At the DFT-PBEsol level, ordered MgS0.5Te0.5 (R3m) shows a density of 3.140 g/cm³, a mean distance to the nearest neighbour of 2.535 Å, a lattice constant a of 4.256 Å, a lattice constant c of 21.07 Å and a mean distance from the Mg site to its 4 nearest neighbours of 2.624 Å.
According to DFT-PBE, Au4CaSrAs4 (C2/m) has a density of states within about 0.2 eV of the Fermi level of 0.186 states/eV per atom.
At the rigid-ion Morse (force field) level, cubic TiSrO3 (+2.25% shear strain between [110] and [001]) shows an energy relative to the unstrained cell of 2.401 meV/atom and a shear stress of 2.833 GPa.
According to DFT-PBEsol, layered MnLi2O3 (C2/m) (-1.5% uniaxial strain along [100]) (remark: not the ground state) has a largest spin moment on one atom of 2.403 μB, an energy relative to the unstrained cell of 1.585 meV/atom and a uniaxial stress, positive in tension of -4.196 GPa. Experiment gives unstrained MnLi2O3 (C2/m) an ordered moment of 2.345 μB (for Mn, 6 K, neutron powder diffraction).
At the DFT-PBE level, TaNbSi (P3m1) (remark: doubtful) shows a Drude plasma energy (along c) of 4.135 eV, a resistivity times mean free path, ρλ (mean over directions) of 13.44 10⁻¹⁶ Ω m² and a resistivity times mean free path, ρλ (along c) of 17.58 10⁻¹⁶ Ω m².
According to DFT-PBEsol, BaSi2 (P6/mmm) (-0.5% uniaxial strain along [1-100]) has a mean transverse strain of 0.237 %.
At the PET-MAD-S 1.6 (machine-learned potential) level, wurtzite SnC (P63mc) (-0.75% biaxial strain in the (0001) plane) shows a volume of 16 Å³ per atom.
At the PBE+D3(BJ) level, ordered In0.5Ga0.5S (P63mc) (on the lattice of InGaSe2) shows a shear modulus (Hill average) of 10.97 GPa, a Young's modulus (Hill average) of 24.84 GPa, an elastic constant C11 of 60.24 GPa, an elastic constant C12 of 10.76 GPa and an elastic constant C13 of 0.75 GPa.
According to DFT-HSE06, InB2N3 (R32) has a computed band gap of 0.0 eV.
According to PET-OMAD-S (machine-learned potential), ordered GeS0.5Se0.5 (Pmm2) has a volume of 21 Å³ per atom.
According to DFT-PBEsol, La2TaNbO8 (C2) has a volume of 14 Å³ per atom.
According to DFT-PBEsol, Cs3BrI2 (C2/m) (+3% biaxial strain in the (010) plane) has a computed smallest direct gap of 3.681 eV.
According to r²SCAN+D3(BJ), CuPbTe2 (P4/mmm) has a density of states within about 0.2 eV of the Fermi level of 0.630 states/eV per atom.
According to AM05, In4Cu (I4/mmm) (+3% uniaxial strain along [001], other dimensions held) has a density of states within about 0.2 eV of the Fermi level of 0.417 states/eV per atom.
According to DFT-PBEsol, Cu2GeTe3 (Imm2) (-1% biaxial strain in the (100) plane) has a lattice constant a of 4.314 Å, a lattice constant b of 12.44 Å, a lattice constant c of 5.807 Å, a density of 6.210 g/cm³, a mean distance to the nearest neighbour of 2.539 Å and a shortest distance from Ge to its first shell of neighbours of 2.608 Å. When Cu2GeTe3 (Imm2) is measured, a = 4.212 Å (X-ray powder diffraction, on the paper's own axes). When unstrained Cu2GeTe3 (phase not stated) is measured, the density is 5.92 g/cm³.
At the DFT-r2SCAN level, Mo2CrSr4O12 (P1) shows a largest spin moment on one atom of 2.000 μB.